Simulation summary

## tetragonal perovskite PbTiO3
GW (G₀W₀@PBE) results
calculated band gap: 3.58 eV

## tetragonal Al2PN (space group P-4m2)
PBE results
incompressibility: 118 GPa

## zinc-blende HgSe (space group F-43m), +2.4% biaxial strain in the (001) plane
PET-OMat-S (machine-learned potential) results
minimum optical phonon frequency ω_min at the Γ point (imaginary modes negative): 105.8 cm^-1

## monoclinic SnSiO4 (space group P2), (100) biaxial strain, ε = +2.4%
PBEsol results
cell length a: 5.663 Å
lattice constant b: 5.396 Å
lattice parameter c: 8.600 Å
D_calc: 4.044 g/cm3
mean nearest-neighbour distance: 1.722 Å
minimum first-shell coordination distance d_min of Si: 1.628 Å

## trigonal Na2GaAlO4 (space group P-3m1), lattice fixed to that of Cu2GaAlO4
LDA results
calculated lowest direct band-gap energy E_dir: 2.218 eV

## trigonal BaP2V2O8 (space group P-3)
r2SCAN results
largest single-site spin moment (m_max): 2.630 Bohr magnetons

## tetragonal LaFe2P2 (space group I4/mmm), under 2.5 GPa pressure
MACE-MPA-0 (machine-learned potential) results
mean atomic volume: 15.3 Å^3/atom

## trigonal Ga3N2P (space group P3m1), (0001) biaxial strain, ε = -3%
PBEsol results
lattice strain perpendicular to the (0001) planes: 1.700 %

## cubic BaZrO3 (space group Pm-3m)
PBE results
incompressibility: 150 GPa

## Co2NiAl3 (space group P-3m1)
PET-OMat-S (machine-learned potential) results
mean atomic volume: 11.8 Å^3/atom

## CoAs2 (space group Pnnm), +1% uniaxial strain along [100]
PET-OMAD-S (machine-learned potential) results
strain energy: 0.750 meV per atom
axial stress under uniaxial loading (tensile positive): 1.582 GPa

## tetragonal TiNbN2 (space group P4/mmm)
RPBE results
ΔHf: -1.39 eV per atom

## cubic Be4CuAl (space group F-43m), (110) biaxial strain, ε = -4.5%
PBE results
density of states N(E) averaged over approximately EF ± 0.2 eV: 0.149 states/eV per atom
mean in-plane stress (negative in compression): -16.45 GPa

## tetragonal In3GaSe4 (space group I422), under 0.5 GPa pressure
PBE results
mean atomic volume: 27.2 Å^3/atom

## SbNbC2, sheet, +2.4% uniaxial strain in its plane, at right angles to a shortest lattice vector, other dimensions held
GLLB-SC results
me*: 0.28 m0

## tetragonal CaSi2 (space group I4/mmm)
PBE results
remark: doubtful: it includes the strain energy of another functional's geometry
relative energy E_rel vs. the R-3m (form 1) polymorph: 206.6 meV per atom

## perovskite BaZrS3 (space group Pnma), -1.5% biaxial strain in the (010) plane
CHGNet 0.3.0+D3(BJ) (machine-learned potential) results
mean atomic volume: 24.2 Å^3/atom

## monoclinic Zn3HgSSe2Te (space group Pm)
PBE results
average distance from the Hg site to its 4 nearest neighbors: 2.686 Å

## C15 ZrV2 (space group Fd-3m), (110) biaxial strain, ε = -1%
SevenNet-l3i5 (machine-learned potential) results
mean atomic volume: 16.6 Å^3/atom
measured: unstrained ZrV2 (Fd-3m): volume = 17.15 Å³/atom (diffraction)

## rhombohedral Bi2RuFeO6 (space group R3), biaxially strained by +3% in the (0001) plane, cell otherwise fixed
PBEsol results
net spin moment: 0.38 Bohr magnetons per atom

## SnSSe, 2D form, biaxial in-plane strain ε = -1.2%
rev-vdW-DF2 results
remark: doubtful
EA: 5.25 eV

## monoclinic LiCa4GaAs4 (space group Cm), +0.8% uniaxial deformation along [001]
PBE results
minimum optical phonon frequency ω_min at the Γ point (imaginary modes negative): 78.44 cm^-1

## orthorhombic Ni3AgCu2Bi2 (space group Pmm2)
LDA results
density of states N(E) averaged over approximately EF ± 0.2 eV: 0.624 states/eV per atom

## tetragonal In6NSb5 (space group P-4m2)
PBE results
density of states N(E) averaged over approximately EF ± 0.4 eV: 0.173 states/eV per atom

## AgHZnP2O7 (space group P-1)
PBE results
ΔHf: -1.70 eV per atom

## Y3Sc2InP6 (space group P3m1)
LDA results
remark: doubtful: it includes the strain energy of another functional's geometry
ΔHf: -1.31 eV per atom

## orthorhombic Mg3FeB8 (space group Cmmm), (001) biaxial strain, ε = +1%
PBE results
density of states N(E) averaged over approximately EF ± 0.4 eV: 0.319 states/eV per atom
spin polarisation in the vicinity of the Fermi level: -5.24 %
largest single-site spin moment (m_max): 1.755 Bohr magnetons
strain energy: 1.989 meV per atom
mean in-plane stress (negative in compression): 3.406 GPa

## orthorhombic BaSrTi2O6 (space group Amm2)
r2SCAN results
ΔHf: -3.47 eV per atom

## YBiV2O8 (space group I-4)
PBEsol results
D_calc: 6.028 g/cm3
mean nearest-neighbour distance: 1.836 Å
cell length a: 5.061 Å
lattice parameter c: 11.35 Å
average distance from the Bi site to its 8 nearest neighbors: 2.427 Å

## zinc-blende SiC
B3PW91 results
calculated lowest direct band-gap energy E_dir: 6.192 eV
measured: smallest direct gap = 6.0 eV (3C, 298 K)

## rutile TiO2 (space group P4_2/mnm), uniaxial [001] strain of -2.4%, laterally clamped
GW (G₀W₀@PBE) results
calculated band gap: 3.20 eV
measured: unstrained TiO2 (rutile, P42/mnm): band gap = 3.03 eV

## Mn2InB2 (space group Cmmm), +5.4% shear strain between [001] and [100]
LDA results
density of states N(E) averaged over approximately EF ± 0.2 eV: 0.731 states/eV per atom